Simulation summary

When Y2WO6 [P212121] is calculated with r²SCAN, the volume is 13 Å³/atom. When Y2WO6 (P212121) is measured, the volume is 13.01 Å³/atom (diffraction).

When Li2CeI6 [P-31m] is calculated with r²SCAN+rVV10, the volume is 36 Å³/atom.

We ran r²SCAN+rVV10 on Rb3Ce2MgSe6 [C2/m] and found that its volume is 31 Å³/atom.

We ran r²SCAN+rVV10 on HfTeS [C2/m] and found that its volume is 28 Å³/atom.

When Rb4IrO4 [I4/m] is calculated with r²SCAN, the volume is 21 Å³/atom.

When TaMnRuPt [Pmmm] is calculated with r²SCAN, the volume is 15 Å³/atom.

When Tl2Pt5S6 [P21/c] is calculated with r²SCAN, the volume is 21 Å³/atom.

We ran r²SCAN+rVV10 on C14H10AgN5O3S2 [P2/c] and found that its volume is 11 Å³/atom.

We ran r²SCAN on CaYRh2As2 [P-3m1] and found that its volume is 20 Å³/atom.

We ran r²SCAN on Y6Rh5Pt [Cmmm] and found that its volume is 20 Å³/atom.

We ran r²SCAN on Na2SnO3 [C2/c] and found that its volume is 12 Å³/atom.

When La2AgSe [Cmcm] is calculated with r²SCAN+rVV10, the volume is 29 Å³/atom.

We ran r²SCAN on Sr2PdO4 [I4/mmm] and found that its volume is 14 Å³/atom.

When MgPd2Cu [Fm-3m] is calculated with r²SCAN, the volume is 14 Å³/atom.

When LiTl2BSe4 [I-4] is calculated with r²SCAN+rVV10, the volume is 24 Å³/atom.

When Ag2PbSiF8 [P2/m] is calculated with r²SCAN, the volume is 14 Å³/atom.

When Np3AmO8 [R-3m] is calculated with r²SCAN, the volume is 13 Å³/atom.

When CsPbVSe4 [P21/m] is calculated with r²SCAN+rVV10, the volume is 32 Å³/atom.

We ran r²SCAN on Ti2TaFe3 [P4/mmm] and found that its volume is 14 Å³/atom.

We ran r²SCAN+rVV10 on (B2H4Br2)(H2) [P-1] and found that its volume is 15 Å³/atom.

When CePd2Zn3 [P6/mmm] is calculated with r²SCAN, the volume is 18 Å³/atom.

When CaCu2ZnGa [Imm2] is calculated with r²SCAN, the volume is 17 Å³/atom.

We ran r²SCAN on MgTa2(P2O7)3 [P21/c] and found that its volume is 13 Å³/atom.

We ran r²SCAN on CuAlHfS4 [Imma] and found that its volume is 19 Å³/atom.

We ran r²SCAN on Ba4Au2In [Cmmm] and found that its volume is 39 Å³/atom.

When La6C2O2N [C2/m] is calculated with r²SCAN, the volume is 21 Å³/atom.

When K2Al(IO3)6 [R-3] is calculated with r²SCAN, the volume is 15 Å³/atom.

We ran r²SCAN on La4PdAg [P4/mcc] and found that its volume is 31 Å³/atom.

We ran r²SCAN+rVV10 on K6O2S [C2/m] and found that its volume is 31 Å³/atom.

We ran r²SCAN on KAgHfF6 [P312] and found that its volume is 18 Å³/atom.

When Ca2Zn6Ga [P-3m1] is calculated with r²SCAN, the volume is 18 Å³/atom.

When Pr3BiO7 [Cmcm] is calculated with r²SCAN, the volume is 16 Å³/atom.